Q: What does LAK give for a (10-10) slab of PbSnS2 (lead tin sulfide) (R-3m) (slab thickness = 8.3 Å) (remark: doubtful: it includes the strain energy of another functional's geometry)?
A: The surface energy σ is 0.25 J m-2.

Task: estimate the DFT-r2SCAN result for a (110) slab of zinc-blende AlN (slab thickness = 6.2 Å).
Answer: IP 5.91 eV
In experiments on AlN (P63mc), the ionisation energy is 9.5 eV (air-exposed epitaxial film, unchanged after sputter and anneal, synchrotron ARUPS).

Q: What does DFT-PBEsol give for ordered Hf0.5Ti0.5GeO4 (I-4)?
A: The mean nearest-neighbour (NN) spacing is 1.828 angstrom, the unit-cell parameter a is 4.776 angstrom and the lattice parameter c is 10.36 angstrom.

Q: What does r²SCAN+D3(BJ)-ATM give for a (001) slab of LiNbO3 (lithium niobium oxide) (C2/c) (slab thickness = 19.6 Å)?
A: The IP is 6.47 eV.

Task: estimate the DFT-PBEsol result for a (001) slab of intermetallic Ni2AuSn (Cmcm) (slab thickness = 4.3 Å).
Answer: electronic density of states near the Fermi level (within about 0.2 eV) 0.747 states/eV per atom

Task: estimate the DFT-PBEsol result for the (11-20) surface of EuGe2-type CaSi2 (P-3m1) (9.7 Å film).
Answer: electronic density of states near the Fermi level (within about 0.2 eV) 0.261 states/eV per atom

Task: estimate the SevenNet-l3i5 (machine-learned potential) result for a (100) slab of AlGa2As2Sb (Pmn21) (slab thickness = 6.2 Å).
Answer: surface energy σ 0.54 J m-2

Q: What does DFT-PBEsol give for neutral Vac_N (next to 6 Hf) in ZrHf2CN2 (P3m1) (cell size N_atoms = 24)?
A: The electronic density of states near the Fermi level (within about 0.4 eV) is 0.280 states/eV per atom.

Task: estimate the DFT-PBE result for neutral Vac_Hf in HfCoNiSi2 (hafnium cobalt nickel silicide) (I-4m2) (cell size N_atoms = 25).
Answer: electronic density of states near the Fermi level (within about 0.4 eV) 0.640 states/eV per atom

Q: What does PET-OMat-S (machine-learned potential) give for Co_Fe in intermetallic BaFe2Al9 (P6/mmm) (1 in every 4 substituted)?
A: The substitutional energy is -0.68 eV.

Task: estimate the PBE+D3(BJ) result for neutral Ga_As (next to 3 Ga and 1 In) in GaIn2PAs2 (P3m1) (supercell size: 24 atoms, reference: pure elements) (remark: doubtful: it includes the strain energy of another functional's geometry).
Answer: defect formation enthalpy ΔHf 1.60 eV

Task: estimate the HSE06@PBE result for a sheet of SiS2 (P42/nmc) (2 layers).
Answer: electron affinity 3.56 eV

Q: What does DFT-r2SCAN give for rock-salt ZrC (Fm-3m)?
A: The unit-cell parameter a is 4.713 angstrom.
In the lab, it shows a = 4.67 Å (face-centred cubic).

Task: estimate the HSEsol result for a (11-20) slab of ordered AlP0.5Sb0.5 (P3m1) (slab thickness = 8.2 Å).
Answer: IP 5.56 eV

Task: estimate the PBE+D4 result for a (11-20) slab of Ga2InAsSb2 (P3m1) (slab thickness = 4.3 Å) (remark: doubtful: it includes the strain energy of another functional's geometry).
Answer: surface energy σ 0.57 J m-2

Task: estimate the DFT-r2SCAN result for TiO2-II (Pbcn).
Answer: computed band gap 3.02 eV
In the lab, TiO2 (Pbcn) shows a band gap of 3.18 eV (powder, nanostructure, valence-loss EELS and UV-VIS diffuse reflectance).

Q: What does DFT-PBEsol give for Pb2K2Si2O7 (P-3)?
A: The computed direct band gap is 3.240 eV.

Task: estimate the DFT-r2SCAN result for a (110) slab of intermetallic ScAg2 (I4/mmm) (slab thickness = 12.6 Å) (remark: doubtful: it includes the strain energy of another functional's geometry).
Answer: surface energy σ 1.22 J m-2

Task: estimate the DFT-PBE result for a (10-10) slab of Zn3Cd3TeS2Se3 (P31m) (slab thickness = 12.6 Å).
Answer: electron affinity 4.17 eV

Q: What does PBE+D3(BJ) give for a sheet of Bi2SSe2 (R-3m) (thickness of 2 layers)?
A: The mean nearest-neighbour (NN) spacing is 2.874 angstrom, the z_max − z_min of the atomic positions is 16.25 angstrom and the average layer spacing d_avg is 9.413 angstrom.

Task: estimate the DFT-PBE result for a (100) slab of intermetallic Ni2CuSn (Ama2) (slab thickness = 6.4 Å).
Answer: WF 4.43 eV

Q: What does revPBE give for As substituting for S in HfOS (P213) (1 in 8)?
A: The total spin moment per cell is 1 Bohr magnetons and the largest local magnetic moment (spin contribution) is 0.275 Bohr magnetons.

Task: estimate the DFT-PBE result for a (001) film of CaMoO4 (calcium molybdenum oxide) (thickness ≈ 8 Å, Se substituted for the outermost O).
Answer: IP 5.63 eV

Task: estimate the PET-OMAD-S (machine-learned potential) result for Pd3PtAs8 (R-3).
Answer: vt (polycrystal) 2.667 km/s and θD from elastic constants 338.4 K